First-principles data

We ran HSE06 hybrid DFT on Ni3Ce3Sb4 [No. 220] and found that its calculated E_g^dir is 0.89 eV.
We ran DD-RSH-CAM on C3H10PO3N [P21] and found that its calculated difference between the lowest direct and fundamental band gaps (E_dir − E_g) in DD-RSH-CAM is 0.07 eV.
When TlBO2 (02-21) [No. 167] is calculated with r²SCAN+rVV10, the specific surface energy is 0.32 J/m².
We ran RPA, on RPBE's structures on L10 CdPt (101) (sites: 1) and found that its ΔE_H* (RPA) is -0.49 eV, its ΔE_S* (RPA) is -1.15 eV and its RPA adsorption energy of H relative to that of S is 0.66 eV.
When the Li interstitial (Li_{i}) in LiNbO3-type ZnGeO3 [No. 161] is calculated with the study of a defect (r²SCAN, against HSE06's band edges), the energy of formation of the defect with the Fermi energy at the gap centre, in the growth limit that favours it is 0.95 eV and the lithium interstitial defect formation energy relative to the pure element, with the Fermi level at midgap is -1.55 eV.
When Li2H4TeO6 [No. 1] is calculated with r²SCAN+D4, the cell volume per atom is 8.3 A^3/atom.
We ran r2SCAN meta-GGA on Co3GeAs2 (10-11) [No. 189] and found that its r2SCAN-calculated hydrogen adsorption energy ΔE_H is -0.01 eV.
We ran r²SCAN+rVV10, averaged at 300 K on ScAsO4 [No. 14] and found that its average hole effective mass is 2.11 m_0.
We ran r2SCAN meta-GGA on the (10-11) surface of Nd(OH)3 [P63/m] and found that its specific surface energy is 0.52 J/m².
We ran GGA-PBEsol on η-carbide-type Cr3Ti3O and found that its shear modulus μ is 109 GPa and its E is 279 GPa.
When RhBe [Pm-3m] is calculated with r2SCAN meta-GGA, the bulk modulus B_0 is 225 GPa.
We ran r²SCAN+rVV10 on Pt8Te7 [No. 160] and found that its formation energy per atom is -0.23 eV atom⁻¹.
When Al3Ga8ZnAs12 [No. 111] is calculated with r2SCAN meta-GGA, the shear modulus μ is 38 GPa and the E is 96 GPa.
We ran r²SCAN+rVV10 on Ta2Pb2O7 [No. 15] and found that its bulk modulus B_0 is 97 GPa.
When Sr6Cr2Ge3MoO18 [No. 164] is calculated with r2SCAN meta-GGA, the formation energy per atom is -2.62 eV atom⁻¹.
When SiS2 [No. 142] is calculated with r2SCAN meta-GGA, the cell volume per atom is 23.8 A^3/atom. In the lab, SiS2 (I-42d) shows a volume of 21.34 Å³/atom (diffraction).
When Ga2Ca6As2Se5 [No. 166] (light: sun, lifetime: 1, gap: G0W0, bands: semilocal) is calculated with G0W0 from r²SCAN, with r²SCAN's spin-orbit correction, the calculated band gap E_g in the photovoltaic cell is 1.32 eV.
We ran r²SCAN+U+rVV10 on LaCuO2 [P21/m] and found that its formation energy per atom is -2.41 eV atom⁻¹.
We ran r2SCAN meta-GGA on PtSbPo [No. 198] and found that its shear modulus μ is 39 GPa and its E is 102 GPa.
When WV (041) [No. 65] is calculated with r2SCAN meta-GGA, the specific surface energy is 3.50 J/m².
When the (0001) surface of Ca9Sc2O12 [P-3m1] is calculated with r2SCAN meta-GGA, the specific surface energy is 1.60 J/m².
We ran r2SCAN meta-GGA on interstitial H in Au2InAl2Sn [P4/nmm] and found that its binding energy of an extra hydrogen atom to the host lattice is -1.06 eV, its excess volume of the cell with one added H atom over the pristine cell is 7.5 Å³ and its change in the cell's net magnetic moment due to a single hydrogen interstitial is 0.00 μ_B.
We ran r2SCAN meta-GGA on a neutral Ru vacancy in Ru2TaSn [I4/mmm] and found that its net moment change per monovacancy (ΔM_vac) is 0.00 μ_B.
We ran r2SCAN meta-GGA on Ni4CoSb4Te [No. 63] and found that its calculated energy gap is 0.00 eV.
We ran r2SCAN meta-GGA on WNb11B12 [No. 6] and found that its mass per unit volume is 8.16 g/cm3, its energy above the convex hull of competing phases is 1 meV atom⁻¹, its cohesive energy is 7.17 eV atom⁻¹ and its total density of states (TDOS) at E_F is 0.23 per eV per atom.
We ran r2SCAN meta-GGA on CdCo8MgB8 [No. 11] and found that its largest atomic magnetic moment is 0.76 μ_B, its net magnetization is 0.00 T, its magnitude of the spin polarisation P at the Fermi energy is 0.00 % and its energy by which FM order is favored over the best competing order is -10 meV per magnetic atom.
When SrAu2SnSe4 [C2221] (elements: metals) is calculated with r2SCAN meta-GGA, the minimum anti-site pair energy is 1.48 eV.
When CuRh7Ge8 [No. 8] is calculated with r2SCAN meta-GGA, the cell volume per atom is 15.1 A^3/atom.
We ran r2SCAN meta-GGA on LaSb2 [No. 129] (treated as non-magnetic) and found that its calculated energy gap is 0.00 eV. In the lab, LaSb2 (Cmce) shows a band gap of 0 eV (a metal, no gap).
We ran r2SCAN meta-GGA on tetragonal FeMnAs [No. 129] (remark: the magnetic order is undecided) and found that its net magnetic moment μ is 0.93 μB/atom.
When Zr2GeSeS4 [No. 156] is calculated with HSE06 hybrid DFT, the calculated energy gap is 0.98 eV.
We ran r2SCAN meta-GGA on the (112) surface of V5B6 [I41/amd] and found that its WF is 4.64 eV.